First-principles data

Formula  Symmetry  System  experiment  Method  Remark  Result
CaAgAl6  P4/mmm, tetragonal  -  -  DFT (r2SCAN)  -  electronic DOS in a window of about ±0.2 eV centered on the Fermi energy 0.175 states/eV per atom
HfNbC  R3m  -  -  SOGGA  -  electronic DOS in a window of about ±0.2 eV centered on the Fermi energy 0.630 states/eV per atom; mean magnitude of the group velocity on the Fermi surface 3.975 10⁵ m/s; intraband plasma frequency ωp (isotropic average) 4.625 eV; free-carrier plasma energy in the ab plane 4.345 eV; unscreened plasma frequency along c 5.139 eV; direction-averaged resistivity scaling figure of merit (ρ0λ) 10.63 10⁻¹⁶ Ω m²
NbPtCu  P-6m2, hexagonal  -  -  DFT (r2SCAN)  -  electronic DOS in a window of about ±0.2 eV centered on the Fermi energy 0.656 states/eV per atom; mean magnitude of the group velocity on the Fermi surface 5.162 10⁵ m/s; intraband plasma frequency ωp (isotropic average) 6.207 eV; free-carrier plasma energy in the ab plane 5.709 eV; unscreened plasma frequency along c 7.100 eV; direction-averaged resistivity scaling figure of merit (ρ0λ) 7.786 10⁻¹⁶ Ω m²
BaGaSi  P-6m2, hexagonal  -  -  hybrid DFT (HSE06)  -  electronic DOS in a window of about ±0.2 eV centered on the Fermi energy 0.356 states/eV per atom; mean magnitude of the group velocity on the Fermi surface 6.060 10⁵ m/s
Pt5GaP  P4/mmm, tetragonal  under uniaxial strain of -4.5% in the [110] direction  -  DFT-PBEsol  -  electronic DOS in a window of about ±0.2 eV centered on the Fermi energy 0.208 states/eV per atom; energy difference ΔE with respect to the unstrained lattice 37.65 meV atom⁻¹; applied uniaxial stress (σ > 0 for tension) -19.18 GPa
Mo2CrMn3  R-3m, rhombohedral  biaxially strained by +1% in the (0001) plane  -  r2SCAN+rVV10  -  electronic DOS in a window of about ±0.2 eV centered on the Fermi energy 1.346 states/eV per atom; energy difference ΔE with respect to the unstrained lattice 3.382 meV atom⁻¹; average in-plane stress (σxx + σyy)/2 (tensile > 0) 4.370 GPa
Mg4Au3Ga  P4/mmm  -  -  hybrid DFT (HSE06)  -  electronic DOS in a window of about ±0.2 eV centered on the Fermi energy 0.287 states/eV per atom
RhPt2Sn  P4/mmm, tetragonal  under uniaxial strain of +1.2% in the [110] direction  -  DFT (r2SCAN)  -  electronic DOS in a window of about ±0.2 eV centered on the Fermi energy 0.626 states/eV per atom; mean magnitude of the group velocity on the Fermi surface 3.018 10⁵ m/s; energy difference ΔE with respect to the unstrained lattice 1.919 meV atom⁻¹; applied uniaxial stress (σ > 0 for tension) 2.992 GPa
Lu2InGe  Amm2  -  -  DFT-PBEsol  -  electronic DOS in a window of about ±0.2 eV centered on the Fermi energy 0.571 states/eV per atom; mean magnitude of the group velocity on the Fermi surface 4.300 10⁵ m/s; Voigt–Reuss–Hill shear modulus 45.69 GPa; modulus of elasticity (Hill average) 115.0 GPa; intraband plasma frequency ωp (isotropic average) 3.724 eV; direction-averaged resistivity scaling figure of merit (ρ0λ) 16.86 10⁻¹⁶ Ω m²
V2CGe  C2/m, monoclinic  -  -  hybrid DFT (HSE06)  -  electronic DOS in a window of about ±0.2 eV centered on the Fermi energy 0.604 states/eV per atom; mean magnitude of the group velocity on the Fermi surface 4.149 10⁵ m/s
HfIn2Al  I-4m2, tetragonal  -  -  DFT (LDA)  -  electronic DOS in a window of about ±0.2 eV centered on the Fermi energy 0.322 states/eV per atom; mean magnitude of the group velocity on the Fermi surface 6.772 10⁵ m/s
Hf2ZrMoC4  Pmmm, orthorhombic  lattice parameters set to Ti2ZrMoC4 values  -  DFT (r2SCAN)  -  electronic DOS in a window of about ±0.2 eV centered on the Fermi energy 0.323 states/eV per atom
ZrAuAl2  P4/mmm, tetragonal  lattice parameters set to ZrAuGa2 values  -  optB88-vdW  -  electronic DOS in a window of about ±0.2 eV centered on the Fermi energy 0.421 states/eV per atom; mean magnitude of the group velocity on the Fermi surface 5.842 10⁵ m/s
LiZrIrNi  F-43m, cubic  -  -  rSCAN  -  electronic DOS in a window of about ±0.2 eV centered on the Fermi energy 0.331 states/eV per atom; mean magnitude of the group velocity on the Fermi surface 3.413 10⁵ m/s
Pd2PtAu  P4/mmm, tetragonal  -  -  DFT-PBEsol  -  electronic DOS in a window of about ±0.2 eV centered on the Fermi energy 1.569 states/eV per atom; mean magnitude of the group velocity on the Fermi surface 2.683 10⁵ m/s; Voigt–Reuss–Hill shear modulus 51.79 GPa; modulus of elasticity (Hill average) 143.8 GPa; stiffness matrix element C11 306.7 GPa; stiffness matrix element C12 148.1 GPa
CaLaPt2As2  P-3m1, trigonal  -  -  optB88-vdW  -  electronic DOS in a window of about ±0.2 eV centered on the Fermi energy 0.402 states/eV per atom
Mn3Si  Fm-3m, cubic  under uniaxial strain of -2.4% in the [001] direction  unstrained Mn3Si (Fm-3m): ordered moment = 1.72 μB (single crystal, for Mn, single-crystal neutron diffraction)  AM05  -  electronic DOS in a window of about ±0.2 eV centered on the Fermi energy 1.105 states/eV per atom; mean magnitude of the group velocity on the Fermi surface 1.731 10⁵ m/s; spin polarisation near the Fermi level 62.17 %; largest local spin magnetic moment μ_spin 1.982 Bohr magnetons; energy difference ΔE with respect to the unstrained lattice 4.019 meV atom⁻¹; applied uniaxial stress (σ > 0 for tension) -4.714 GPa
InGa3NAs3  Pm, monoclinic  -  -  DFT-PBEsol  -  electronic DOS in a window of about ±0.2 eV centered on the Fermi energy 0.062 states/eV per atom; Voigt–Reuss–Hill shear modulus 40.91 GPa; modulus of elasticity (Hill average) 104.2 GPa; VRH Poisson's ratio 0.274; Vickers hardness (empirical model) 6.177 GPa; longitudinal sound speed in the polycrystalline material 4.798 km/s
AuCu3-type LaSn3  -  -  -  HISS  doubtful  electronic DOS in a window of about ±0.2 eV centered on the Fermi energy 0.467 states/eV per atom
LaCuO3  R-3c  -1.5% biaxial strain in the (10-10) plane, other dimensions held  -  TM  -  electronic DOS in a window of about ±0.2 eV centered on the Fermi energy 0.261 states/eV per atom
ScAgGa  P-6m2, hexagonal  under uniaxial strain of +0.75% in the [1-100] direction  -  rSCAN  -  electronic DOS in a window of about ±0.2 eV centered on the Fermi energy 0.686 states/eV per atom; mean magnitude of the group velocity on the Fermi surface 4.381 10⁵ m/s; energy difference ΔE with respect to the unstrained lattice 0.529 meV atom⁻¹; applied uniaxial stress (σ > 0 for tension) 1.250 GPa
WC-type MoC  -  biaxially strained by +1% in the (0001) plane  -  HSE03  -  electronic DOS in a window of about ±0.2 eV centered on the Fermi energy 0.175 states/eV per atom; mean magnitude of the group velocity on the Fermi surface 6.089 10⁵ m/s; energy difference ΔE with respect to the unstrained lattice 5.523 meV atom⁻¹; average in-plane stress (σxx + σyy)/2 (tensile > 0) 8.481 GPa
CaAuSb  P6_3mc, hexagonal  -  -  DFT (r2SCAN)  -  electronic DOS in a window of about ±0.2 eV centered on the Fermi energy 0.048 states/eV per atom
TiPd2Sb  P4/mmm, tetragonal  -  -  r2SCAN+SOC  -  electronic DOS in a window of about ±0.2 eV centered on the Fermi energy 0.544 states/eV per atom; mean magnitude of the group velocity on the Fermi surface 3.385 10⁵ m/s